Measurements on NbO4Sb (Pna21) find a volume of 13.47 Å³/atom (diffraction). Within r2SCAN, monoclinic NbO4Sb [Cc, #9] is found to have a volume of 14 Å³/atom.